First-principles data

Q: What does HSE06 hybrid DFT give for Cs2SnP2 (Ibam, No. 72) (remark: without LO-TO splitting)?
A: The highest zone-center phonon is 333 cm-1.

Task: estimate the r2SCAN meta-GGA result for cesium hexafluoroosmate(V) (R-3, No. 148) (+3% uniaxial strain along [1-100]) (remark: without LO-TO splitting).
Answer: highest zone-center phonon 673 cm-1

Q: What does HSE06 hybrid DFT give for Zr2CuZn (P4/mmm, No. 123) (on the lattice of Zr2AuZn) (remark: without LO-TO splitting)?
A: The highest zone-center phonon is 154 cm-1.

Task: estimate the CHGNet 0.3.0 (machine-learned potential) result for In4NP2As (R3m, No. 160) (at 6 GPa) (remark: doubtful: it relaxed to a cell whose proportions differ from the given one's by over 8%; without LO-TO splitting).
Answer: highest zone-center phonon 359 cm-1

Q: What does r2SCAN meta-GGA give for BeSnSb2 (I-42d, No. 122) (remark: without LO-TO splitting)?
A: The highest zone-center phonon is 484 cm-1.

Task: estimate the DFT-LDA result for 1T-hafnium diselenide (P-3m1, No. 164) (+4.5% shear strain between [1-100] and [0001]) (remark: without LO-TO splitting).
Answer: highest zone-center phonon 221 cm-1

Task: estimate the DFT (PBEsol) result for MgPt2In (P4/mmm, No. 123) (remark: without LO-TO splitting).
Answer: highest zone-center phonon 284 cm-1

Task: estimate the HSE06 hybrid DFT result for Pt2Mo-type VNi2 (-0.8% biaxial strain in the (001) plane) (remark: without LO-TO splitting).
Answer: highest zone-center phonon 289 cm-1

Q: What does r2SCAN meta-GGA give for Ti3PtZn2 (P4mm, No. 99) (remark: without LO-TO splitting)?
A: The highest zone-center phonon is 295 cm-1.

Task: estimate the rigid-ion Morse (force field) result for ZnGe4O9 (C2) (remark: doubtful: it relaxed to a cell whose proportions differ from the given one's by over 8%; without LO-TO splitting).
Answer: highest zone-center phonon 997 cm-1

Task: estimate the DFT (PBEsol) result for ferrous pyrophosphate (C2/m, No. 12) (remark: without LO-TO splitting).
Answer: highest zone-center phonon 1124 cm-1

Task: estimate the HSE06 hybrid DFT result for Ca3PdAs4 (Immm) (on the lattice of Sr3PdAs4) (remark: without LO-TO splitting).
Answer: highest zone-center phonon 232 cm-1

Q: What does HSE06 hybrid DFT give for BaRuRhP2 (I-4m2, No. 119) (remark: without LO-TO splitting)?
A: The highest zone-center phonon is 414 cm-1.

Task: estimate the DFT (PBEsol) result for Al2B5N6P (R3m, No. 160) (+3% biaxial strain in the (0001) plane, other dimensions held) (remark: without LO-TO splitting).
Answer: highest zone-center phonon 1151 cm-1

Q: What does PET-OMat-S (machine-learned potential) give for In4SnSb (P4/mmm, No. 123) (remark: without LO-TO splitting)?
A: The highest zone-center phonon is 92 cm-1.

Q: What does DFT (PBEsol) give for TiIrAl4 (Cmmm, No. 65) (remark: without LO-TO splitting)?
A: The highest zone-center phonon is 416 cm-1.

Q: What does DFT (PBEsol) give for ZnGaAlS2O2 (C2, No. 5) (+2% biaxial strain in the (001) plane, other dimensions held) (remark: without LO-TO splitting)?
A: The highest zone-center phonon is 663 cm-1.

Q: What does HSE06 hybrid DFT give for Na2CuAs (Cmcm, No. 63) (+2% uniaxial strain along [001]) (remark: without LO-TO splitting)?
A: The highest zone-center phonon is 286 cm-1.

Task: estimate the PET-OMAD-S (machine-learned potential) result for NbMoB2 (Amm2) (remark: without LO-TO splitting).
Answer: highest zone-center phonon 638 cm-1

Q: What does HSE12s give for CaSrSi (F-43m, No. 216) (remark: without LO-TO splitting)?
A: The highest zone-center phonon is 207 cm-1.

Task: estimate the r2SCAN meta-GGA result for ZrNiCuSi2 (I-4m2, No. 119) (-2.4% uniaxial strain along [100]) (remark: without LO-TO splitting).
Answer: highest zone-center phonon 510 cm-1

Q: What does DFT (PBEsol) give for InSb (Cmcm) (+2.4% biaxial strain in the (010) plane) (remark: doubtful: it relaxed to a cell whose proportions differ from the given one's by over 8%; without LO-TO splitting)?
A: The highest zone-center phonon is 140 cm-1.
When unstrained InSb (zincblende, F-43m) is measured, the highest zone-centre phonon is 179.6 cm⁻¹ (300 K, polarized micro-Raman).

Q: What does DFT (PBEsol) give for Na2CdSiSe4 (I-42m, No. 121) (remark: without LO-TO splitting)?
A: The highest zone-center phonon is 396 cm-1.

Task: estimate the DFT (PBEsol) result for Hf3MoRu2 (P4/mmm, No. 123) (remark: without LO-TO splitting).
Answer: highest zone-center phonon 221 cm-1